Calculated properties

Compound  Space group  System  observed  Theory  Remark  Result
D022 TaAl3  I4/mmm  Hg on the Al site (Hg_Al) (site 1 of 2), 1 in 27  -  OFR2  doubtful: it includes the strain energy of another functional's geometry  energy of substitution 1.4 eV
K2HfF6  P-62m  -  -  DFT (r2SCAN)  -  calculated E_gap 7.9 eV
Ti2In5  -  thin film exposing the (100) face, about 10 Å thick, with Cd for the outermost In  -  hybrid DFT (HSE06)  -  magnetic moment 0.4 μB per atom
La3Pt3P2  -  thin film exposing the (001) face, about 8 Å thick (on the ordered crystal's own axes), with Pd for the outermost Pt  -  rMS-RPBEl  -  vacuum work function 3.3 eV
rhombohedral CsIF6 (11-20) surface  R-3  4.1 Å film  -  AM05  doubtful: it includes the strain energy of another functional's geometry  surface energy γ 0.1 J/m²
cubic Li2O  Fm-3m  -  volume 8.19 Å³/atom (diffraction)  AFQMC  -  volume per atom 8 Å³/atom
V3PN  Cmcm  (110) surface, 11.7 Å film  -  hybrid DFT (HSE06)  doubtful: it includes the strain energy of another functional's geometry  surface energy γ 2.3 J/m²
tetragonal FrInO2 (1 1 0) surface  I-42d  11.2 Å film  -  r²SCAN+rVV10  -  surface energy γ 0.9 J/m²
LiCaBi  Pnma  (100) surface, 11.5 Å film  -  HSEsol  -  calculated minimum direct band gap 0.861 eV
orthorhombic LiCaSb  Pnma  neutral Ca self-interstitial (Ca_i), 24-atom cell, from the pure elements  -  PET-MAD-S 1.6 (machine-learned potential)  -  energy of formation 2.3 eV
beta-TaNO  P21/c  Re on the Ta site (Re_Ta), 1 in 8  undoped TaNO (P21/c): band gap 2.5 eV  TASK  -  calculated largest gap near EF 1.278 eV; calculated energy gap between occupied and unoccupied states 1.278 eV
tetragonal Ba2TlNbO6  I4/m  Hg on the Tl site (Hg_Tl), 1 in 4  -  rev-vdW-DF2  doubtful: it includes the strain energy of another functional's geometry  energy of substitution 2.1 eV